First-principles data

Formula  Symmetry  Case  Theory  Remark  Result  measured
Na₆Sn₂S₇  #15  substitutional niobium impurity at the tin site, site fraction 1/4  WC  -  computed widest gap near the Fermi level 1.935 eV; computed gap between filled and empty levels 0.081 eV  -
InGaS₂  -  neutral gallium on the indium site in a sheet, 36-site supercell  DFT-HSE06  -  computed widest gap near the Fermi level 2.684 eV; computed gap between filled and empty levels 2.684 eV  -
MgSnO₃ (magnesium metastannate)  #155  -  DFT-PBEsol  -  computed widest gap near the Fermi level 2.274 eV; computed gap between filled and empty levels 2.274 eV  MgSnO3 (phase not stated): optical gap = 3.38 eV (film, direct allowed, spray-deposited from 1:1 Mg:Sn solution, annealed at 500 C, Tauc plot)
GaAlO₃  #155  -  DFT-HSE06  -  computed widest gap near the Fermi level 5.565 eV; computed gap between filled and empty levels 5.565 eV  GaAlO3 (alloy, R-3c): band gap = 6.45 eV (film, XPS energy-loss onset)
MgZn₃S₃Se  #160  -  DFT (LDA)  -  computed widest gap near the Fermi level 1.697 eV; computed gap between filled and empty levels 1.697 eV  -
Cd₅HgS₅Se  #157  neutral cadmium vacancy (next to 4 S), 36-site supercell  DFT-HSE06  doubtful: the k-mesh, or the interpolation on it, may be too coarse  computed widest gap near the Fermi level 1.527 eV  -
HfZr₃O₈  #25  -  DFT-HSE06  -  computed widest gap near the Fermi level 5.781 eV; computed gap between filled and empty levels 5.781 eV  -
Sn₃S₂Se₄  #156  -  PBE+D3(BJ)  -  computed widest gap near the Fermi level 0.601 eV; computed gap between filled and empty levels 0.601 eV  -
Hf₃ZrO₈  #121  substitutional vanadium impurity at the hafnium site (site 2 of 2), site fraction 1/6  DFT-r2SCAN  -  computed widest gap near the Fermi level 1.794 eV; computed gap between filled and empty levels 0.623 eV  -
Cd₂Zn₂S₃Se  #156  substitutional nitrogen impurity at the sulfur site (site 2 of 3), site fraction 1/12  DFT-r2SCAN  -  computed widest gap near the Fermi level 1.294 eV; computed gap between filled and empty levels 0.000 eV  -
Y4AsO4Cl  P2/m  neutral O vacancy (site 2 of 2), 30-atom cell  DFT-r2SCAN  -  computed widest gap near the Fermi level 0.814 eV; computed gap between filled and empty levels 0.814 eV  -
Ga2SeS  P63mc  neutral Se vacancy, under -1.5% of biaxial strain in the (0001) plane, 32-atom cell  HSE06@PBE  -  computed widest gap near the Fermi level 0.977 eV; computed gap between filled and empty levels 0.977 eV  -